Simulation summary

* trigonal Ag3Ge4La12MgS28 [P3]: r2SCANh calculated band gap 0.7 eV
* calcite-type BO3Sc: r²SCAN calculated band gap 4.8 eV
* monoclinic InNbO4 [C2/m]: HSE calculated band gap 5.0 eV
* orthorhombic AlF5Mn [Cmcm]: r2SCAN+U calculated band gap 4.9 eV
* rhombohedral La2Ni3Zn [R-3m]: revTPSS calculated band gap 0.0 eV
* rhombohedral Al2Se6Zn3 [R3]: r2SCAN+rVV10 calculated band gap 2.4 eV
* triclinic Bi8O48SbV7Zn16 [P1]: HSE calculated band gap 4.0 eV
* ScSb15Br48 [Cm]: HSE06+D3 calculated band gap 3.5 eV
* orthorhombic Al2Mo3O12: r2SCAN+U calculated band gap 4.3 eV
* cubic ordered Mg0.125Cd0.875Te [F-43m]: HSE calculated band gap 1.8 eV
* orthorhombic Hf3N4Sc2 [Immm]: r²SCAN calculated band gap 0.0 eV
* orthorhombic Ca3O7Sn2 [Cmc21]: HSE calculated band gap 4.5 eV
* tetragonal Ba3OTe2 [P4/nmm]: HSE calculated band gap 2.5 eV
* monoclinic Be7Cd16O24Zn [Pm]: r2SCANh calculated band gap 1.9 eV
* rhombohedral Al7GaLa8O24 [R-3]: HSE calculated band gap 5.6 eV
* monoclinic As3Mg2PSi2 [C2]: HSE calculated band gap 1.8 eV
* orthorhombic B3La2Na3O9 [Amm2]: HSE calculated band gap 5.5 eV
* monoclinic AgCu7Ga8O16 [C2/m]: r2SCANh calculated band gap 2.1 eV
* trigonal AuLiMg [P3m1]: HSE calculated band gap 0.0 eV
* rhombohedral PbS32Sn15 [R-3m]: r2SCANh calculated band gap 1.6 eV
* tetragonal Cl2Cs2K2O [I4/mmm]: HSE calculated band gap 2.5 eV
* trigonal CaN2Zn2 [P-3m1]: an optimally tuned hybrid with spin-orbit coupling calculated band gap 1.8 eV; vs expt.: band gap 1.8 eV (trigonal P-3m1, powder, 300 K, diffuse reflectance)
* triclinic Ca7CdGe16O40 [P1]: HSE calculated band gap 4.5 eV
* rhombohedral Mg3MoO6 [R-3]: G0W0 with spin-orbit coupling calculated band gap 4.4 eV
* Cs2Te3 [Cmc21]: HSE calculated band gap 1.2 eV
* monoclinic Au5Er2Pd5 [C2/m]: r²SCAN (remark: 4f levels left out) calculated band gap 0.0 eV
* cubic MnSn15Te16 [Im-3m]: r2SCAN+rVV10 calculated band gap 0.1 eV
* orthorhombic Cd2O4Ti [Pbam]: DD-RSH-CAM with spin-orbit coupling calculated band gap 3.8 eV
* cubic TeZn: HSE calculated band gap 2.3 eV; vs expt.: band gap 2.26 eV (cubic, 300 K)
* monoclinic ordered HgSe0.25S0.75 [C2]: HSE calculated band gap 2.3 eV
* V8Ga [C2/m]: r²SCAN calculated band gap 0.0 eV
* monoclinic GeHgSe [P21/m]: r2SCAN+rVV10 calculated band gap 0.0 eV